Computed values

compound  symmetry  case  lab value  functional  remark  result
Ta5BGe3  P6_3/mcm, hexagonal  neutral C_{i}, 36 atoms/cell  -  DFT (r2SCAN)  -  largest displacement magnitude among host-lattice atoms 0.373 Å
rutile-type ruthenium dioxide  -  Ge_{Ru}, 1/8 substitution  -  vdW-DF2  -  near-Fermi-level density of states (DOS, window half-width ≈ 0.4 eV) 0.658 states/eV per atom
NbMnPt14  P4/mmm, tetragonal  neutral Va_{Pt} (site 3 of 5), 32 atoms/cell  -  HISS  -  near-Fermi-level density of states (DOS, window half-width ≈ 0.4 eV) 0.473 states/eV per atom; spin polarization P close to the Fermi level -28.91 %; maximum local spin moment 4.462 Bohr magnetons
Ir3Rh5Co8  P3m1, trigonal  Cu_{Co} (site 8 of 8), 12.5% Cu doping  -  HISS  doubtful: the cell isn't fully relaxed  near-Fermi-level density of states (DOS, window half-width ≈ 0.4 eV) 0.436 states/eV per atom; spin polarization P close to the Fermi level -26.78 %; total spin magnetic moment of the cell 20.39 Bohr magnetons; maximum local spin moment 2.483 Bohr magnetons
Ga4Al3Sb7  R3, rhombohedral  -  -  hybrid DFT (HSE06)  -  calculated largest energy gap near the Fermi level 1.333 eV; calculated E_gap (HOMO-LUMO) 1.333 eV
Cu5AuAg2In6Sn2  Fmm2, orthorhombic  -  -  DFT (r2SCAN)  doubtful  near-Fermi-level density of states (DOS, window half-width ≈ 0.4 eV) 0.297 states/eV per atom
Ga3AlSe4  P6_3mc, hexagonal  neutral Va_{Se} (site 4 of 4), 48-atom cell, μi = μi(pure element)  -  r²SCAN+D3(BJ)  -  energy of formation 3.26 eV
TiSn2Pt2Se10  C2/m, monoclinic  2D form, number of layers: 2  -  HSE06+D3(BJ)  -  ionization potential 6.05 eV
Sc3GeTe2  C2/c, monoclinic  Ni_{Ge}, 1/6 substitution  -  DFT-PBEsol  -  near-Fermi-level density of states (DOS, window half-width ≈ 0.4 eV) 0.427 states/eV per atom
Sr2IrNiO6(100) surface  I4/m, tetragonal  slab thickness = 10.9 Å  -  r²SCAN+rVV10  -  net magnetization 0.31 μB/atom
IrNiSi4  R-3m  (11-20) surface, 7.8 Å film  -  SevenNet-l3i5 (machine-learned potential)  -  surface energy γ 1.16 J m⁻²
BaMg2Au3  P4/mmm, tetragonal  -  -  DFT-PBEsol  -  volume per atom 21.0 Å³/atom
CaIrB  C2/m, monoclinic  Ta_{Ca}, 1/12 substitution  -  PET-MAD-S 1.6 (machine-learned potential)  doubtful  energy of substitution 2.36 eV
WMoS2Se2  Pmn2_1, orthorhombic  Cr_{W}, 1/4 substitution  WMoS2Se2 (alloy, P63/mmc): optical gap = 1.74 eV (nanostructure, UV-Vis absorbance)  DFT (r2SCAN)  -  calculated largest energy gap near the Fermi level 0.825 eV; calculated E_gap (HOMO-LUMO) 0.825 eV
VTe2H  R3m  Ti substituting for V, 1 in 13  -  rev-vdW-DF2  doubtful: it includes the strain energy of another functional's geometry  energy of substitution -0.87 eV
YTe2(100) surface  P4/nmm, tetragonal  slab thickness = 11.0 Å  -  DFT (r2SCAN)  doubtful  near-Fermi-level density of states (DOS, window half-width ≈ 0.2 eV) 0.418 states/eV per atom